rVV10 predicts that C2H9N4O4As (space group Cc, monoclinic) (external pressure of 1.5 GPa) has a mean atomic volume of 8.6 Å³ per atom.
r²SCAN predicts that stannite-type Cu2CdSnTe4 ((110) biaxial strain, ε = +2.4%) has a theoretical band gap of 0.00 eV.
r2SCAN+rVV10 predicts that NiPS3 (space group C2/m) has a hole effective mass m_h* harmonically averaged over directions of 1.006 m_e and a largest single-site spin moment (m_max) of 1.356 μ_B. Experiment gives NiPS3 (C2/m) an ordered moment of 1.05 μB (monoclinic layered honeycomb, for Ni, quoted from earlier experiment).
PBE0 gives ZrSn2S3Se3 (space group R3, rhombohedral) a theoretical band gap of 1.79 eV.
PBEsol predicts that ScRe5 (space group C2/m, monoclinic) (remark: without LO-TO splitting) has a top zone-centre optical mode of 319 1/cm.
MS0 predicts that Hg3STe2 (space group P1, triclinic) (remark: doubtful: it includes the strain energy of another functional's geometry) has a ΔH_f of -0.16 eV per atom.
r²SCAN gives Cs2NaYbCl6 (space group Fm-3m) a mean atomic volume of 30.1 Å³ per atom.
SevenNet-0+D3(BJ) (machine-learned potential) predicts that Y4HfSi3O14 (space group R-3m, rhombohedral) (remark: without LO-TO splitting) has a top zone-centre optical mode of 793 1/cm.
PET-OMat-S (machine-learned potential) predicts that BaEuCu2Se2F2 (space group P4mm) (-2% biaxial strain in the (001) plane) has a mean atomic volume of 19.2 Å³ per atom.
r2SCAN+rVV10 predicts that C8H32B6CrO2 (space group P21/c, monoclinic) (external pressure of 1.5 GPa) (remark: not the ground state; doubtful: the cells may be in different spin or electronic states, so their differences needn't come from the stated change) has a largest single-site spin moment (m_max) of 3.087 μ_B.
r²SCAN predicts that Mn2PdNiSb2 (space group R3m, rhombohedral) (remark: doubtful: it includes the strain energy of another functional's geometry) has a ΔH_f of -0.43 eV per atom.
rVV10 predicts that carbon disulphide (space group P42/mnm, tetragonal) (external pressure of 4 GPa) has a mean atomic volume of 20.2 Å³ per atom.
PBEsol+U gives wurtz-stannite Cu2FeSiS4 (+−+− spin arrangement) a largest single-site spin moment (m_max) of 3.305 μ_B and a relative energy ΔE (FM start = 0) of -1.832 meV per Fe atom. As measured, Cu2FeSiS4 (Pmn21) has an ordered moment of 2.9 μB (for Fe, 2 K, neutron powder diffraction).
rSCAN gives CaPt2Al (space group P4/mmm, tetragonal) an average DOS within approximately ±0.2 eV of the Fermi level of 0.376 states/eV per atom.
SOGGA predicts that ordered Ta0.5Nb0.5Mo (space group Pmmm, orthorhombic) has an average DOS within approximately ±0.2 eV of the Fermi level of 0.644 states/eV per atom and a Fermi-surface average of v_F of 7.035 10⁵ m/s.
r²SCAN predicts that GaAl5P5As (space group P3m1, trigonal) ((0001) biaxial strain, ε = -1.2%) has a m_e* of 0.33 m_e.